formula, symmetry, system, method, remark, calculated minimum direct energy gap [eV], observed
Ce2TiO6, "P-3m1, trigonal", -, HSE, -, 2.577, -
Al2SeS, "P-3m1, trigonal", in the unit cell of Ga2SeS, GW (G₀W₀@PBE), -, 3.290, -
rhombohedral barium titanate, "R3m, rhombohedral", -, HSEsol, -, 4.102, "BaTiO3 (tetragonal, P4mm): smallest direct gap 3.13 eV (single crystal, 298 K, from k^2 extrapolation, optical absorption edge)"
InGaPAs, "P-4m2, tetragonal", "biaxial ε_∥ = -3.6%, (110) plane", HSE06@PBE, -, 0.979, -
cubic lanthanum aluminate, "Pm-3m, cubic", -, HSE, -, 5.062, "LaAlO3 (perovskite, R-3c): band gap 5.6 eV"
In3Ga2AlN6, Cm, +1.2% shear strain between [001] and [010], AM05, -, 0.605, -
Sn3GeSi2N8, "Imm2, orthorhombic", under +3.38% shear between [001] and [010], HSE06@PBE, -, 1.993, -
Ba2SrTi3O9, "Cmmm, orthorhombic", uniaxially strained by +1.2% along [100], AM05, -, 1.908, -
In2GaAlN4, Cm, "+1.5% uniaxial strain along [100], other dimensions held", GGA-PBEsol, -, 0.418, -
HZO, "P-4m2, tetragonal", -, WC, -, 4.287, -
CdZnSSe, "P3m1, trigonal", -, HSE, -, 1.716, "Cd0.5Zn0.5S0.5Se0.5 (wurtzite, P63mc): band gap 2.45 eV (film, 300 K, optical transmission)"
BN, P63/mmc, +1% biaxial strain in the (0001) plane, LDA, -, 3.409, "BN (hexagonal (h-BN), P63/mmc): smallest direct gap 6.4 eV (film, 300 K, photocurrent spectroscopy)"
Ga4Sb3As, "Cm, monoclinic", "biaxial ε_∥ = +1%, (001) plane", GGA-PBE, doubtful: the gap is so narrow that the bands may be crossed or inverted, 0.045, "unstrained GaAs0.25Sb0.75 (alloy, F-43m): band gap 0.68 eV (polycrystal, 300 K, optical)"
LiSiNO, Pca21, "-3.6% uniaxial strain along [010], other dimensions held", HSE06@PBE, -, 7.229, -
SiGe, "P3m1, trigonal", at 4 GPa, HSE, -, 1.297, -
CdHgZn2Se4, "P3m1, trigonal", -, r²SCAN, -, 0.678, -
scandium aluminate, "R3c, rhombohedral", at 7.5 GPa, PBE0, -, 7.729, -
GaIn5N6, "P3m1, trigonal", uniaxially strained by +2.4% along [0001], HSE, -, 0.744, -
β-hafnium nitride bromide, -, -, LDA, -, 2.345, -
ScNbCo2Sb2, "R3m, rhombohedral", -, LDA, -, 1.200, -
Ti3GeO8, Pm, -1% uniaxial strain along [010], LDA, -, 3.082, -
WMo3SeTe7, "P3m1, trigonal", "biaxial ε_∥ = -1.5%, (0001) plane", PBE0@PBE, -, 2.118, -
tetragonal ZrOS, P4/nmm, "+2% biaxial strain in the (001) plane, other dimensions held", HSE, -, 1.794, -
CdPbS2, P-4m2, -, BLYP, -, 1.446, -